the (010) AlAsGa$_{2}$Se$_{3}$ surface (Cm) (5.8 Å film) was studied in DFT-HSE06 (remark: doubtful: the cell's symmetry or starting geometry may have kept it from a lower structure), where its computed smallest valence-to-conduction band gap at the same k-point equals 1.345 eV.
S$_{3}$Sc$_{2}$ (P$\bar{3}$m1) was studied in HSE06+D3, where its computed smallest valence-to-conduction band gap at the same k-point equals 3.420 eV and its hole conductivity effective mass (directional harmonic mean) equals 0.848 m₀. In experiments on S3Sc2 (Fddd), the band gap is 2.78 eV.
Within DFT-HSE06, the (100) AsCd$_{4}$ISe$_{2}$ surface (I$\bar{4}$2m) (15.6 Å film) is found to have a computed smallest valence-to-conduction band gap at the same k-point of 1.649 eV.
The (100) surface of Ba2OHI (C2/m) (12.2 Å film) was studied in HISS, where its computed smallest valence-to-conduction band gap at the same k-point equals 4.414 eV.
Within r2SCAN+rVV10, the (11$\bar{2}$0) corundum-type In$_{2}$O$_{3}$ surface (8.3 Å film) is found to have a computed smallest valence-to-conduction band gap at the same k-point of 1.133 eV. Experiment gives bulk In2O3 (cubic, Ia-3) a band gap of 2.8 eV (direct).
Within HSE12, HfSe2 (R-3m) is found to have a computed smallest valence-to-conduction band gap at the same k-point of 2.493 eV. Experiment gives HfSe2 (1T, P-3m1) a smallest direct gap of 2.02 eV (reflectivity).
the (11$\bar{2}$0) Br$_{6}$CaCsSb surface (P312) (14.7 Å film) was studied in HISS, where its computed smallest valence-to-conduction band gap at the same k-point equals 4.087 eV.
A 2D form of Hf$_{3}$Pt$_{2}$Se$_{10}$ (C2/m) (2 layers) was studied in HSE06+D3, where its computed smallest valence-to-conduction band gap at the same k-point equals 1.365 eV.
the (010) F$_{2}$O$_{3}$Sr$_{4}$ surface (C2/m) (5.4 Å film) was studied in DFT-HSE06, where its computed smallest valence-to-conduction band gap at the same k-point equals 2.476 eV.
Within HSEsol, the (010) surface of KTlO (C2/m) (7.2 Å film) is found to have a computed smallest valence-to-conduction band gap at the same k-point of 2.055 eV.
Within DFT (LDA), the (100) F$_{4}$Tl$_{2}$Zn surface (I4/mmm) (6.2 Å film) is found to have a computed smallest valence-to-conduction band gap at the same k-point of 2.752 eV.
Within SOGGA, the (001) NaO$_{4}$S surface (P$\bar{1}$) (17.3 Å film) is found to have a computed smallest valence-to-conduction band gap at the same k-point of 4.269 eV.
Within r2SCAN+rVV10, the (001) ordered Rb$_{0.5}$Li$_{0.5}$Br surface (Immm) (7.7 Å film) is found to have a computed smallest valence-to-conduction band gap at the same k-point of 4.597 eV.
the (11$\bar{2}$0) Ga$_{4}$NP$_{3}$ surface (P3m1) (3.7 Å film) was studied in DFT-HSE06, where its computed smallest valence-to-conduction band gap at the same k-point equals 3.264 eV.
Within DFT-r2SCAN, the (100) ordered Cs$_{0.6}$Rb$_{0.4}$I surface (C2/m) (15.3 Å film) is found to have a computed smallest valence-to-conduction band gap at the same k-point of 3.549 eV.
The (010) surface of Ga5AlP4As2 (Cm) (11.7 Å film) was studied in HISS+SOC, where its computed smallest valence-to-conduction band gap at the same k-point equals 2.525 eV.
A 2D form of BiScTe$_{3}$ (R3m) (1 layer) was studied in mTASK, where its computed smallest valence-to-conduction band gap at the same k-point equals 0.994 eV.
The (100) surface of K4H3F (I4/mmm) (5.5 Å film) was studied in DFT-HSE06, where its computed smallest valence-to-conduction band gap at the same k-point equals 3.978 eV.
A (110)-cut slab of CaMgP$_{2}$Sr (about 8 Å thick (on the ordered crystal's own axes)) was studied in MGGAC, where its computed smallest valence-to-conduction band gap at the same k-point equals 1.599 eV.
The (110) surface of CsZnInP2 (C2/m) (11.9 Å film) was studied in r2SCAN+D3(BJ)-ATM, where its computed smallest valence-to-conduction band gap at the same k-point equals 0.997 eV.
Within HISS, a (010)-cut slab of CdMgTe$_{3}$Zn (about 9 Å thick (on the ordered crystal's own axes)) is found to have a computed smallest valence-to-conduction band gap at the same k-point of 3.158 eV.
Within HISS, trigonal F$_{6}$Li$_{2}$Zr is found to have a computed smallest valence-to-conduction band gap at the same k-point of 10.41 eV.
The (010) surface of Y3Sc2AlN6 (C2/m) (4.9 Å film) was studied in HISS, where its computed smallest valence-to-conduction band gap at the same k-point equals 0.917 eV.
Within HISS, the (100) Ba$_{4}$BrSbTe$_{2}$ surface (I4/mmm) (13.8 Å film) is found to have a computed smallest valence-to-conduction band gap at the same k-point of 1.450 eV.
The (11-20) surface of Rb3OI (P63/mmc) (15.4 Å film) was studied in DFT-HSE06, where its computed smallest valence-to-conduction band gap at the same k-point equals 1.575 eV.
Ga2SSeTe (Cm) was studied in GW (G₀W₀@r2SCAN), where its computed smallest valence-to-conduction band gap at the same k-point equals 1.888 eV.
Within BLYP, the (100) surface of CdHg4Se3Te2 (Imm2) (8.9 Å film) is found to have a computed smallest valence-to-conduction band gap at the same k-point of 0.549 eV.
Within HSEsol, a (001)-cut slab of NaP (about 10 Å thick) is found to have a computed smallest valence-to-conduction band gap at the same k-point of 1.726 eV.
Within DFT-HSE06, the (001) ordered Sn$_{0.4}$Ge$_{0.2}$Si$_{0.4}$ surface (C2/m) (11.5 Å film, hydrogen-capped) is found to have a computed smallest valence-to-conduction band gap at the same k-point of 0.942 eV.
Within DFT-PBEsol, the (001) Ge$_{2}$Si surface (P2/m) (9.7 Å film, hydrogen-capped) is found to have a computed smallest valence-to-conduction band gap at the same k-point of 0.844 eV.
Within DFT-HSE06, the (010) surface of Ba2Au2Sn (Immm) (6.4 Å film) is found to have a computed smallest valence-to-conduction band gap at the same k-point of 0.530 eV.
A (100) slab of barite (BaO$_{4}$S) (8.8 Å film) was studied in DFT-HSE06, where its computed smallest valence-to-conduction band gap at the same k-point equals 6.230 eV.